| Formula | Space group | Case | Functional | Remark | Calculated direct band gap [eV] | experimental value |
|---|---|---|---|---|---|---|
| vacancy-ordered double perovskite Cs₂SnCl₆ | - | -0.75% biaxial strain in the (001) plane | GGA-PBEsol | - | 2.538 | unstrained Cs2SnCl6 (vacancy-ordered double perovskite, Fm-3m): band gap = 3.9 eV |
| W2MoO9 | Cmmm | +3% biaxial strain in the (100) plane | HSE06@PBE | - | 2.554 | - |
| SnGeO₄ | Cmmm, orthorhombic | - | GGA-PBE | doubtful: the result may owe much to the strain of another method's geometry | 1.027 | - |
| SnPb₂SeTe₂ | P3̄m1, trigonal | +2.4% uniaxial strain along [11-20] | r²SCAN | - | 0.594 | - |
| MgCdSSe | P3m1, trigonal | -1.6% biaxial strain in the (10-10) plane | r²SCAN | - | 1.976 | - |
| MgF₂ | P4₂/mnm, tetragonal | on the lattice of MnF2 | GGA-PBEsol | - | 5.803 | - |
| LaInV₂O₈ | I4̄m2, tetragonal | - | GW (G0W0@PBE) | - | 4.073 | - |
| MoSSe | P-6m2 | -1% uniaxial strain along [0001] | PBE0@PBE | - | 2.172 | - |
| gamma-Si3N4 | Fd-3m | - | r²SCANh | - | 4.785 | band gap = 5.05 eV |
| WMoS₄ | - | two-dimensional structure | HSE | - | 2.328 | - |
| TlAg₂I₃ | Cmcm, orthorhombic | on the lattice of CsAg2I3 | HSE06@PBE | - | 3.092 | - |
| InAl3O6 | R3 | +1.6% biaxial strain in the (0001) plane | GGA-PBEsol | - | 3.478 | - |
| Ge₂BiSb₃Te₈ | Pm, monoclinic | +1.5% biaxial strain in the (001) plane | HSE06@PBE | doubtful: the step to a band edge, which was taken from another method's bands, may not hold here | 0.426 | - |
| Cd₆SSe₅ | R3, rhombohedral | - | PBE0 | - | 2.354 | - |
| MoW3S2Se6 | - | sheet, -1% biaxial strain in its plane | HSE06@PBE | - | 2.079 | - |
| InGaO3 | Cm | +2% uniaxial strain along [010] | HSEsol | - | 2.847 | unstrained InGaO3 (β-Ga2O3 type, C2/m): band gap = 3.3 eV (approximate) |
| Ga₃AlP₃As | Cm, monoclinic | +3% uniaxial strain along [010] | HSE06@PBE | - | 2.062 | - |
| GeSiO4 | Cmmm | -1% biaxial strain in the (001) plane | GW (G0W0@PBE) | - | 5.548 | - |
| Na3As-type Na₃Sb | - | +1.6% biaxial strain in the (0001) plane, other dimensions held | GGA-PBEsol | - | 0.369 | Na3Sb (hexagonal, Na3As type, P63/mmc): band gap = 1.1 eV (n-type) |
| KAsF6 | R-3 | - | GLLB-SC | - | 8.818 | - |
| CdMg2ZnS3Se | Cm | +1.2% biaxial strain in the (001) plane | GLLB-SC | - | 3.673 | - |
| perovskite LaLuO₃ | - | +1.6% biaxial strain in the (010) plane | GGA-PBEsol | - | 4.053 | unstrained LaLuO3 (perovskite, Pnma): optical gap = 5.6 eV |
| CdGa₂S₄ | Fd3̄m, cubic | +2.4% uniaxial strain along [001], other dimensions held | mBJ | - | 2.817 | unstrained CdGa2S4 (thiogallate, I-4): smallest direct gap = 3.25 eV (300 K, forbidden transition, optical) |
| AlBN2 | P3m1 | - | GW (G0W0@PBE) | - | 6.635 | - |